Task: estimate the DFT (r2SCAN) result for O7 Sb1 Y3 in Cmcm.
Answer: density ρ 5.72 g cm⁻³, decomposition energy ΔE_d (compound minus competing phases) -53 meV atom⁻¹ and E_coh 6.41 eV/atom

Q: What does vdW-DF-cx give for Au1 Se1 in Fmmm?
A: The density ρ is 9.90 g cm⁻³ and the DOS(E_F) is 0.16 per eV per atom.

Task: estimate the DFT (r2SCAN) result for a (111)-oriented surface of H1 Pd1 Sr1 in Cmcm.
Answer: vacuum work function 2.78 eV

Task: estimate the DFT (r2SCAN) result for Ga11 Re10 Si9 in P4.
Answer: net magnetic moment μ 0.00 μB/atom

Task: estimate the VASP (RPBE) result for Re(0001) with a surface layer of Pt3In (T = 250 °C, strain = −1.5%).
Answer: E_exch with layer 2 (minimum) 1.05 eV, energy of CO adsorption -0.620 eV, M-CO stretch of top-site CO 428 1/cm and C-O bond stretching frequency of CO in the on-top position 2048 1/cm

Q: What does RPBE give for a (0001)-oriented surface of Co2 Ga1 Ge2 in P-3m1?
A: The RPBE adsorption energy of H is 0.08 eV, the RPBE adsorption energy of S is -0.61 eV and the DFT-RPBE ΔΔE_ads(H − S) is 0.69 eV.

Q: What does our DFT code (PBEsol) give for GaN: the GaN(10−10) surface with 4 Mg added and 3 Ga removed, structure 574523?
A: The E_rel (start = 0) is -0.06 eV.

Task: estimate the DFT code (PBEsol) result for Al2O3: the α-Al2O3(0001) surface with 1 O and 3 H added, structure 4775a2.
Answer: E_rel (start = 0) -0.99 eV

Q: What does hybrid DFT (HSE06) give for Er8 H8 Li2 S9 in R-3m (remark: 4f levels left out)?
A: The computed VBM–CBM gap is 2.50 eV.

Q: What does r2SCAN+U give for Mn1 Ni1 O6 Pb1 in P312?
A: The maximum local magnetic moment is 2.52 μB, the net magnetization is 0.00 T and the magnetic energy difference ΔE = E_other − E_FM (lowest-energy other order) is -11.6 meV per magnetic atom.

Task: estimate the r2SCAN, with faces that a learned potential relaxed and DFT didn't result for Li2 S3 Si1 in Cmc2_1.
Answer: formation energy of a 5 nm nanoparticle from MLIP-relaxed slabs (no DFT relaxation) -1.124 eV/atom

Experimentally, K1 La1 O2 (R-3m) has a volume of 18.49 Å³/atom (diffraction).
Q: What does DFT (r2SCAN) give for K1 La1 O2 in R-3m?
A: The volume is 18.6 Å³ per atom.